{"formula": "SnTiS2Se2", "sg": "#156", "case": "under 2 GPa pressure", "xc": "TPSSh", "calculated smallest direct gap [eV]": 0.723}
{"formula": "CaB2SiO6", "sg": "#148", "xc": "RS-DDH", "calculated smallest direct gap [eV]": 9.525}
{"formula": "Ga7AlSe8", "sg": "P3m1", "xc": "B1WC", "calculated smallest direct gap [eV]": 1.862}
{"formula": "tetragonal PbTiO3", "case": "uniaxial strain ε = -3.6% along [100]", "xc": "GGA-PBEsol", "remark": "doubtful: two programs disagree under PBEsol", "calculated smallest direct gap [eV]": 2.638}
{"formula": "Pb4SSe2Te", "sg": "#10", "xc": "HSE", "calculated smallest direct gap [eV]": 0.658}
{"formula": "AlNH2", "sg": "Cm", "case": "on the lattice of GaNH2", "xc": "rev-vdW-DF2", "calculated smallest direct gap [eV]": 4.439}
{"formula": "SrCa5P3At3", "sg": "Cm", "case": "at 6 GPa", "xc": "HSE", "calculated smallest direct gap [eV]": 2.461}
{"formula": "MgSc2GeN4", "sg": "I-42m", "case": "on the lattice of MgSc2SiN4", "xc": "HSE", "calculated smallest direct gap [eV]": 4.401}
{"formula": "Ba2Ca2SiGeO8", "sg": "#6", "xc": "GW (G0W0@r²SCAN)", "calculated smallest direct gap [eV]": 6.305}
{"formula": "wolframite-type MgMoO4", "sg": "P2/c", "case": "-1.2% biaxial strain in the (001) plane", "xc": "HISS", "calculated smallest direct gap [eV]": 4.671, "observed": "unstrained MgMoO4 (C2/m): band gap 4.97 eV (single crystal, optical absorption edge)"}
{"formula": "Ra2AuInO4", "sg": "#123", "case": "-0.75% isotropic strain within the (110) plane", "xc": "r²SCAN", "calculated smallest direct gap [eV]": 2.072}
{"formula": "monoclinic wolframite ScNbO4", "xc": "r²SCAN0", "calculated smallest direct gap [eV]": 6.283, "observed": "band gap 4.8 eV (monoclinic wolframite-type, powder, UV-vis diffuse reflectance)"}
{"formula": "Ag2Sc2S3Se", "sg": "#5", "case": "-2% isotropic strain within the (001) plane", "xc": "r²SCAN+D3(BJ)-ATM+SOC", "calculated smallest direct gap [eV]": 2.301}
{"formula": "ScCu2AlO4", "sg": "#164", "xc": "HSE", "calculated smallest direct gap [eV]": 3.635}
{"formula": "SeO2", "sg": "#40", "xc": "r²SCANh", "calculated smallest direct gap [eV]": 5.147}
{"formula": "GaS", "sg": "#166", "case": "-1.5% strain along [0001], no Poisson relaxation", "xc": "HSE06+D3(BJ)", "calculated smallest direct gap [eV]": 2.534, "observed": "GaS (3-layer polytype, R-3m): band gap 2.55 eV (film, room-temperature photoluminescence)"}
{"formula": "Bi4P2S3", "sg": "P-3m1", "xc": "HSE06+D3", "calculated smallest direct gap [eV]": 1.204}
{"formula": "Zn4HgSTe4", "sg": "#160", "xc": "MS0", "remark": "doubtful: the gap is so narrow that the bands may be crossed or inverted", "calculated smallest direct gap [eV]": 0.118}
{"formula": "Ba4SeTe3", "sg": "#47", "case": "under 4.5 GPa pressure", "xc": "HISS+SOC", "calculated smallest direct gap [eV]": 2.064}
{"formula": "ScInAlN3", "sg": "P3m1", "case": "at 4 GPa", "xc": "MS-B86bl", "calculated smallest direct gap [eV]": 2.553}
{"formula": "Ti2ZrNi4Sb4", "sg": "I-42m", "case": "+3% shear strain between [100] and [001]", "xc": "HSE", "calculated smallest direct gap [eV]": 1.354, "energy relative to the unstrained cell [meV/atom]": 3.487, "shear stress [GPa]": 1.990}
{"formula": "CsNaS", "sg": "#129", "xc": "PBE0", "calculated smallest direct gap [eV]": 4.484}
{"formula": "Al2AsBi", "sg": "#122", "case": "lattice fixed to that of Ga2AsBi", "xc": "HSE", "calculated smallest direct gap [eV]": 1.354}
{"formula": "wurtzite GaP", "case": "-0.75% isotropic strain within the (10-10) plane", "xc": "M06-SX", "calculated smallest direct gap [eV]": 2.254, "observed": "GaP (P63mc): band gap 2.19 eV (nanostructure, film, 10 K, photoluminescence excitation)"}